Simulation summary

DD-RSH-CAM gives tritin tetroxide (P21/c, #14) a theoretical widest gap near the Fermi level of 2.799 eV and a theoretical gap between filled and empty levels of 2.799 eV. In experiments on Sn3O4 (P21/c), the band gap is 2.61 eV (nanostructure, diffuse reflectance).
DFT (r2SCAN) gives a cobalt-on-copper substitution in strontium copper oxide (SrCu2O3) (Cmmm, #65) (8.33% Co substitution) (remark: doubtful: the cells may be in different spin or electronic states, so their differences needn't come from the stated change) a mean distance from the doped site to its 4 nearest neighbours of 1.860 Å.